Simulation summary

| compound | symmetry | system | theory | remark | result | experiment |
|---|---|---|---|---|---|---|
| GeI8Pb3 | R-3m | - | r²SCAN+rVV10 | - | net spin moment 0.00 μB/atom | - |
| O5SrV2 | Pmmn | double counting: following, kelvin: 600 | r²SCAN+DMFT at 600 K, paramagnetic | - | max. long-lived local moment m_z (DMFT, PM phase) 0.99 μ_B | - |
| magnesium thiochromite | C2/m | - | r2SCAN | - | max. atomic moment 2.67 μ_B; net magnetization 0.00 T; lowest energy among non-FM spin configurations, referenced to FM -16 meV per magnetic atom | - |
| C2CrLiO6 | R-3 | - | r²SCAN+U | - | elongation of the equilibrium morphology 1; flatness of the crystal's equilibrium form 1.92; dominant facet family's share of the equilibrium crystal shape (ECS) area 45 %; weighted surface energy of the Wulff shape 0.63 J m⁻²; formation energy of a 5 nm nanoparticle -1.885 eV/atom; sphericity (Wulff construction) 0.85 | - |
| Pd2Cu2H | P4/mmm | - | r²SCAN+rVV10 | with most of the surface rearranged | area fraction of {001} facets in the Wulff shape 0.9 % | - |
| Cd2HgS3 | Cc | - | r²SCAN+rVV10 | - | minimum swap energy ΔE_swap over pairs of unlike atoms 0.00 eV | - |
| WC-type molybdenum phosphide | - | - | r2SCAN | - | bulk modulus B_0 230 GPa | bulk modulus 213 GPa (WC-type hexagonal, powder, 300 K, high-pressure synchrotron XRD) |
| chalcopyrite zinc tin phosphide(102) slab | I-42d | - | the study of adsorption in HSE06 (starting from r²SCAN's structures) | - | CO adsorption energy (HSE06) -0.90 eV | - |